Simulation summary

crystal; space group; case; theory; result; experimental value
O2 P2 Sr5; Pnma, no. 62; -; r²SCAN; cell volume per atom 24.8 Å^3/atom; -
Eu1 S6 Ta2; P21/c, no. 14; -; r²SCAN; calculated energy gap 0.00 eV; -
B1 Ge1 O5 P1; P212121, no. 19; spin-unpolarized; r²SCAN+rVV10; calculated minimum direct band gap 5.00 eV; -
S5 Ta1 Ti2; P63/mmc, no. 194; -; r²SCAN+rVV10; "density 4.84 g/cm³; E_compound − E_competing phases 97 meV/atom; cohesive energy (E_coh) 5.61 eV per atom; electronic density of states at the Fermi level N(E_F) 0.45 per eV per atom"; -
O4 Tc1 Ti1; I41md, no. 109; transition: Néel; HSE06 fit to orders, Monte Carlo; T_N (HSE06, fit to magnetic configurations) 100 K; -
N7 Ni1 Ti6; I4/mmm, no. 139; (001)-oriented surface; r²SCAN; surface energy γ 1.21 J m⁻²; -
B1 Nb4; P4/nbm, no. 125; -; r²SCAN; formation energy per atom -0.04 eV per atom; -
ordered Sn0.5Si0.5; C2/c, no. 15; spin-unpolarized; r²SCAN+rVV10; "density 4.43 g/cm³; cohesive energy (E_coh) 4.10 eV per atom; electronic density of states at the Fermi level N(E_F) 0.002 per eV per atom"; -
Co13 Cu5 Y6; P-3m1, no. 164; -; r²SCAN; incompressibility 123 GPa; -
Bi1 Ga5 Ge2; P21, no. 4; -; r²SCAN; formation energy per atom 0.10 eV per atom; -
Co1 Pd5 Ti2; I4/mmm, no. 139; (100)-oriented surface; r²SCAN; surface energy γ 2.09 J m⁻²; -
palmierite-type strontium phosphate; -; -; r²SCAN; cell volume per atom 12.8 Å^3/atom; volume 12.76 Å³/atom (diffraction)
Mn1 O6 Sr1 W1; P2/c, no. 13; -; r²SCAN+U; "density 5.77 g/cm³; E_compound − E_competing phases 67 meV/atom"; -
As3 In4 Li1; R-3m, no. 166; -; r²SCAN+rVV10; formation energy per atom -0.28 eV per atom; -
ordered CdTe0.25Se0.75; R3m, no. 160; -; r²SCAN+rVV10; incompressibility 50 GPa; -
TiO2 (titanium dioxide); C2, no. 5; -; r²SCAN; "shear modulus G 28 GPa; Young's modulus 66 GPa"; "TiO2 (phase not stated): Young's modulus 283 GPa (298 K, isotropic average from single-crystal elastic constants); TiO2 (tetragonal): shear modulus 113 GPa (polycrystal, 293 K)"